Calculated properties

We ran r²SCAN on U5Si2P2 [Cmce] and found that its atomic volume is 22.7 Å^3/atom.
Experimentally, Ag2PS3 (P212121) has a volume of 20.21 Å³/atom (diffraction). When Ag2PS3 [C2/m] is calculated with r2SCANh, the atomic volume is 23.1 Å^3/atom.
We ran r²SCAN on LiCaCu2P2 [P-3m1] and found that its atomic volume is 15.3 Å^3/atom.
When HCl (Cmc21) is measured, the volume is 19.77 Å³/atom (diffraction). We ran rev-vdW-DF2 on HCl [Cmc2_1] and found that its atomic volume is 18.8 Å^3/atom.
We ran r²SCAN on Ti3Bi [Cmcm] and found that its atomic volume is 18.7 Å^3/atom.
In experiments on Ca4IrO6 (R-3c), the volume is 12.59 Å³/atom (293 K, diffraction). When Ca4IrO6 [R-3c] is calculated with r²SCAN, the atomic volume is 12.7 Å^3/atom.
When Ta2O4ICl [C2/m] is calculated with r2SCAN+rVV10, the atomic volume is 17.9 Å^3/atom.
When Dy3HgC [Pm-3m] is calculated with GGA-PBE, the atomic volume is 23.5 Å^3/atom.
When Cs4Ba3Mg10P10 [R-3m] is calculated with LAK, the atomic volume is 28.7 Å^3/atom.
We ran r²SCAN on EuAuSi [P-6m2] and found that its atomic volume is 23.0 Å^3/atom.
We ran r2SCANh on Ba2RuH4 [P42/mnm] and found that its atomic volume is 17.4 Å^3/atom.
We ran r2SCANh on CdGa2GeN4 [Pmn2_1] and found that its atomic volume is 12.1 Å^3/atom.
We ran r²SCAN on La4In2O9 [C2/m] and found that its atomic volume is 15.4 Å^3/atom.
Experiment gives Ti6O11 (P-1) a volume of 10.57 Å³/atom (diffraction). When Ti6O11 [Pm] is calculated with r2SCAN+U, the atomic volume is 11.9 Å^3/atom.
We ran r²SCAN on Tl4Mn3Cl12 [I4/mmm] and found that its atomic volume is 25.7 Å^3/atom.
We ran r2SCAN+U on olivine-type LiMnAsO4 and found that its atomic volume is 11.6 Å^3/atom.
Measurements on CuO (C2/c) find a volume of 10.13 Å³/atom (diffraction). We ran r²SCAN on CuO [P4_2/mmc] and found that its atomic volume is 10.8 Å^3/atom.
We ran r²SCAN on KTaB2O6 [Pmn2_1] and found that its atomic volume is 13.5 Å^3/atom.
We ran r²SCAN on LuRhZn [Pnma] and found that its atomic volume is 17.8 Å^3/atom.
When Ba2PtO2 [I4/m] is calculated with HSE06, the atomic volume is 20.9 Å^3/atom.
We ran r²SCAN on Ca2PbS3 [P-3m1] and found that its atomic volume is 24.4 Å^3/atom.
We ran r²SCAN on RbMoReAs2 [P-6m2] and found that its atomic volume is 29.2 Å^3/atom.
In experiments on Ba3Cr2O8 (R-3m), the volume is 15.68 Å³/atom (296 K, diffraction). We ran r2SCAN+U+rVV10 on Ba3Cr2O8 [C2] and found that its atomic volume is 15.4 Å^3/atom.
We ran r2SCAN+rVV10 on Mn3VO3F3 [R3] and found that its atomic volume is 11.7 Å^3/atom.
We ran GGA-PBE on Heusler Rh2ZrSn and found that its atomic volume is 17.4 Å^3/atom.
Experimentally, CaIr2B2 (Fddd) has a volume of 14.59 Å³/atom (diffraction). We ran GGA-PBE on CaIr2B2 [Fddd] and found that its atomic volume is 14.9 Å^3/atom.
When Cs2CuF4 [Cmce] is calculated with r²SCAN, the atomic volume is 19.5 Å^3/atom.
When AuMo3S6 [P-6m2] is calculated with r2SCAN+rVV10, the atomic volume is 17.7 Å^3/atom.
When TlFeO2 [I-42d] is calculated with r²SCAN, the atomic volume is 16.4 Å^3/atom.
When Y2PdSi3 [P6/mmm] is calculated with r²SCAN, the atomic volume is 19.5 Å^3/atom.
In experiments on Ca(IO3)2 (P21/c), the volume is 15.66 Å³/atom (diffraction). When Ca(IO3)2 [P-3] is calculated with r2SCAN+rVV10, the atomic volume is 14.6 Å^3/atom.
We ran r2SCAN+rVV10 on MnBr2 [P-31m] and found that its atomic volume is 25.3 Å^3/atom.